At the DFT-LDA level, a sheet of SnGeSe2 shows a calculated minimum direct band gap of 0.978 eV.

At the GW (G₀W₀@LDA) level, Al3P2As (P3m1) shows a calculated minimum direct band gap of 2.982 eV.

According to PBEsol0, LiCNS (P6_3mc) has a calculated minimum direct band gap of 6.414 eV.

At the DFT-LDA level, Li4NCl (R-3m) (-3% biaxial strain in the (0001) plane) shows a calculated minimum direct band gap of 2.020 eV.

According to GW (G₀W₀@PBE), YInAlN3 (P3m1) has a calculated minimum direct band gap of 2.775 eV.

At the DFT (PBEsol) level, ZnAl2O4 spinel shows a calculated minimum direct band gap of 3.858 eV.

According to HSE06@PBE, InGaAlAs3 (Imm2) has a calculated minimum direct band gap of 1.206 eV.

At the PBE0 level, Ga3Al2P5 (I-4m2) (at the lattice parameters of Ga3Al2As5) shows a calculated minimum direct band gap of 2.399 eV.

According to revPBE, Ba3SrO4 (Pm-3m) has a calculated minimum direct band gap of 2.314 eV.

At the DFT (PBE) level, In5P4As (R3m) ((0001) biaxial strain, ε = -3%) (remark: doubtful: the gap is so narrow that the bands may be crossed or inverted) shows a calculated minimum direct band gap of 0.116 eV.

At the HSE06@PBE level, SiSe2 (P3121) shows a calculated minimum direct band gap of 2.686 eV.

At the DFT (PBE) level, InGaP2 (P3m1) (+3% [11-20] uniaxial strain) shows a calculated minimum direct band gap of 0.509 eV. In experiments on unstrained InGaP2 (alloy, F-43m), the band gap is 1.9 eV (295 K).

At the GLLB-SC level, Ge2Y2Te5 (P-3m1) shows a calculated minimum direct band gap of 1.537 eV.

According to DFT (PBE), Na2O (Pn-3m) (at the lattice parameters of Ag2O) has a calculated minimum direct band gap of 0.822 eV.

At the PBE0@PBE level, Zn2SSe (P-4m2) (+2.4% [001] uniaxial strain) shows a calculated minimum direct band gap of 3.178 eV.

According to AM05, LaYAl2O6 (Imm2) has a calculated minimum direct band gap of 4.125 eV.

According to DFT (PBE), MgN2O6 (Pa-3) (at the lattice parameters of MnN2O6) has a calculated minimum direct band gap of 3.848 eV.

According to MS2, an isolated sheet of InGaS2 (at the lattice parameters of InGaSe2) has a calculated minimum direct band gap of 1.652 eV.

According to DFT-LDA, rock-salt PbTe (Fm-3m) has a calculated minimum direct band gap of 0.557 eV. Measurements on it find a smallest direct gap of 0.32 eV (rocksalt, 300 K).

At the HSE06@PBE level, K2TaNbO6 (P4mm) (+1.5% [100] uniaxial strain) shows a calculated minimum direct band gap of 4.191 eV.

At the HSE06@PBE level, SbInS2Te (Imm2) shows a calculated minimum direct band gap of 0.632 eV.

At the DFT (r2SCAN) level, Na2AgInF6 (Fm-3m) shows a calculated minimum direct band gap of 1.403 eV.

At the r2SCAN+rVV10 level, TaVO5 (I4mm) (at the lattice parameters of TaNbO5) shows a calculated minimum direct band gap of 0.281 eV.

According to rev-vdW-DF2, SiGe (Pmm2) has a calculated minimum direct band gap of 0.578 eV.

At the optB88-vdW level, Hf2ZrSi3N8 (P1) (+2% biaxial strain in the (010) plane) shows a calculated minimum direct band gap of 2.627 eV.

According to DFT (PBEsol), Hf2ZrTiO8 (I-42m) (uniaxial [110] strain of +2%, laterally clamped) has a calculated minimum direct band gap of 3.381 eV.

At the DFT (r2SCAN) level, BiVO4 (Cmmm) (remark: doubtful: the gap is so narrow that the bands may be crossed or inverted) shows a calculated minimum direct band gap of 0.153 eV.

At the DFT (r2SCAN) level, Mg5ZnO6 (Cmmm) shows a calculated minimum direct band gap of 4.684 eV.

According to DFT (r2SCAN), AlGaB2N4 (Amm2) (uniaxial [001] strain of +2%, laterally clamped) has a calculated minimum direct band gap of 3.782 eV.

At the revPBE level, PbAl2HfO6 (Imm2) shows a calculated minimum direct band gap of 3.433 eV.

According to GW (G₀W₀@PBE), B4 MgO (shear strain of +1.8% between the [1-100] and [0001] directions) has a calculated minimum direct band gap of 5.494 eV. Measurements on unstrained MgO (magnesia, Fm-3m) find a band gap of 7.8 eV.

According to HSEsol, AlVC2 (R3m) has a calculated minimum direct band gap of 2.092 eV.